[AM05] InSc2YN4 (Pmm2, orthorhombic), under biaxial strain of +2% in the (001) plane: electron effective mass = 0.26 m₀
[LDA (VWN)] SnCdO2 (P4mm, tetragonal): electron effective mass = 0.36 m₀
[GW (G0W0 from LDA)] γ-potassium nitrate, +3% axial strain in the [1-100] direction: theoretical lowest direct bandgap = 7.185 eV
[PET-OMat-S (machine-learned potential)] ZnMg3Se4 (P-43m, cubic): polycrystalline longitudinal elastic wave velocity vl = 4.463 km/s, S-wave velocity of the polycrystalline material = 2.268 km/s, Debye temperature from elastic constants = 255.0 K
[MS2] BiPtBa (P213, cubic): theoretical energy gap = 0.00 eV
[PBE] Co3Rh3WTa (P-4m2, tetragonal): heat of formation = -0.28 eV/atom
[PET-OMat-S (machine-learned potential)] β-tin germanium (I41/amd, tetragonal): bulk modulus = 69 GPa; vs measured: Ge (Fd-3m): bulk modulus 77.2 GPa
[SevenNet-l3i5 (machine-learned potential)] AlY6N7 (C2/m, monoclinic): heat of formation = -1.52 eV/atom
[LDA] AlCoFe2 (P4/mmm, tetragonal) (remark: doubtful: it includes the strain energy of another functional's geometry): heat of formation = -0.14 eV/atom
[PBEsol] GaInScN3 (Imm2, orthorhombic), (001) plane strained biaxially by +2.4%, remaining dimensions unchanged (remark: doubtful): ε∞ (isotropic average) = 7.239, direction-averaged n(0) = 2.691
[PBEsol] AgInOS (P3m1): density of states within about 0.2 eV of the Fermi energy = 0.398 states/eV per atom, mean magnitude of the group velocity on the Fermi surface = 2.974 10⁵ m/s
[PBE] SiGe (Cm, monoclinic), under biaxial strain of +3.6% in the (001) plane (remark: doubtful: the gap is so narrow that the bands may be crossed or inverted): theoretical lowest direct bandgap = 0.335 eV
[LDA] Sn2BiKO6 (Amm2, orthorhombic), +2% uniaxial deformation along [010], cell otherwise fixed: electron effective mass = 0.32 m₀
[PBE+U] CrMnO4 (Cmcm): atomic volume = 13.5 Å3/atom; vs measured: volume 12.84 Å³/atom (298 K, diffraction)
[PBE] NiAgPBr (R3m, rhombohedral), pressure: 4.5 GPa: unit cell dimension a = 3.393 Å, lattice constant c = 21.39 Å, ρ = 6.482 g cm⁻³, mean distance to the closest neighbouring atom = 2.424 Å, mean P-site bond distance (CN = 3) = 2.263 Å
[HSE03] CuAu-I ordered GaInAs2 (P-4m2, tetragonal): theoretical energy gap = 0.55 eV; vs measured: Ga0.5In0.5As (alloy): band gap 0.8 eV (polycrystal, 100 K, direct, n = 5e16 to 2.5e18 cm-3, photoconductivity)
[PBE+D3(BJ)] SbB7P8 (Imm2, orthorhombic): heat of formation = 0.46 eV/atom
[LDA] Ga5AlP5As (Cm), +1% biaxial strain in the (001) plane (remark: doubtful): electron effective mass = 0.25 m₀
[SevenNet-0 (machine-learned potential)] Sn3HfO8 (P2, monoclinic): heat of formation = -2.14 eV/atom
[PET-OMat-S+D3(BJ) (machine-learned potential)] cadmium(II) chloride (R-3m, rhombohedral), under biaxial strain of -0.75% in the (0001) plane (remark: without LO-TO splitting): highest phonon wavenumber at q = 0 (without LO–TO splitting) = 224 cm^-1
[HSEsol] VSn2S5Se (P3m1), -2.4% uniaxial strain along [1-100], other dimensions held: largest on-site spin moment = 1.447 μ_B
[HSE06] tungsten disulphide, two-dimensional structure, both in-plane lattice constants changed by -2%: theoretical lowest direct bandgap = 2.640 eV
[r2SCAN+rVV10] Ni3Zr (Pm-3m, cubic) (remark: doubtful: the average over energy may be far from the value at the Fermi level itself, and can even change the other way): density of states within about 0.2 eV of the Fermi energy = 1.137 states/eV per atom, mean magnitude of the group velocity on the Fermi surface = 1.187 10⁵ m/s
[PBE] AlScN2 (P-6m2, hexagonal), at the lattice parameters of GaAlN2: electron effective mass = 0.49 m₀